PBEsol run on Ga2O3 [Pbcn], +1.2% biaxial strain in the (001) plane finished: volume = 9.6 Å³/atom; vs measured: unstrained Ga2O3 (C2/m): volume = 10.44 Å³/atom (273 K, diffraction)
MACE-MPA-0 (machine-learned potential) run on Ga7InAs8 [Pm] finished: volume = 24.5 Å³/atom
rev-vdW-DF2 run on boron nitride [#42], under uniaxial strain of +2% in the [010] direction finished: volume = 9.1 Å³/atom; vs measured: unstrained BN (F-43m): volume = 5.91 Å³/atom (diffraction)
r²SCAN run on Al₃Zr₄ [#191], (0001) plane strained biaxially by +2.4% finished: volume = 20.4 Å³/atom
PBE run on Sn8S2Se3Te3 [Pmm2], +1% biaxial strain in the (010) plane finished: volume = 30.1 Å³/atom
PBEsol run on cubic lead hafnate finished: volume = 14.0 Å³/atom; vs measured: PbHfO3 (Pbam): volume = 13.97 Å³/atom (diffraction)
PET-OMat-S (machine-learned potential) run on Ti3NiSi4 [Pm] finished: volume = 14.2 Å³/atom
PBE run on hafnium silicate [#115], under 5 GPa finished: volume = 10.0 Å³/atom; vs measured: HfSiO4 (I41/amd) at ambient pressure: volume = 10.73 Å³/atom (diffraction)
PBE run on Cu2NF [P-4m2], +3.6% uniaxial strain along [110] finished: volume = 12.2 Å³/atom
r2SCAN+D3(BJ) run on W2Mo2S3Se5 [Cm], -1% biaxial strain in the (100) plane finished: volume = 19.2 Å³/atom
PET-MAD-S 1.6 (machine-learned potential) run on Ge2Si [C2/m] finished: volume = 21.9 Å³/atom
PBEsol run on MoTiCN [#8], (001) plane strained biaxially by -2.4% finished: volume = 10.2 Å³/atom
PET-OMat-S (machine-learned potential) run on Co₇Rh [#69] finished: volume = 11.4 Å³/atom
GFN1-xTB (tight binding) run on ordered InP₀.₈As₀.₂ [#119], (001) plane strained biaxially by +1.5% finished: volume = 27.2 Å³/atom
r²SCAN run on NaCl-type strontium sulfide finished: volume = 27.6 Å³/atom; vs measured: volume = 27.14 Å³/atom (diffraction)
MACE-MPA-0 (machine-learned potential) run on Mn2NCl [P-4m2] finished: volume = 15.0 Å³/atom
LDA run on ScInAlN3 [Imm2] finished: volume = 10.5 Å³/atom
PBEsol run on Ni₇Hf₄Ge₆ [#229] finished: volume = 14.0 Å³/atom
GFN1-xTB (tight binding) run on ordered WS₀.₂₅Se₁.₇₅ [#156] finished: volume = 18.6 Å³/atom
LDA run on Ag₂Au₂PdSb [#115] finished: volume = 19.9 Å³/atom
LDA run on ordered TiSi₀.₅Ge₀.₅ [#47] finished: volume = 14.5 Å³/atom
PBEsol run on Mg₃Se₂S [#36], (010) plane strained biaxially by +0.5% finished: volume = 25.0 Å³/atom
r2SCAN+D3(BJ)-ATM run on ZrSiO4 [F-43m] finished: volume = 23.3 Å³/atom; vs measured: ZrSiO4 (I41/amd): volume = 10.90 Å³/atom (diffraction)
PBEsol run on ordered BaSi₁.₅Ge₀.₅ [#44] finished: volume = 25.4 Å³/atom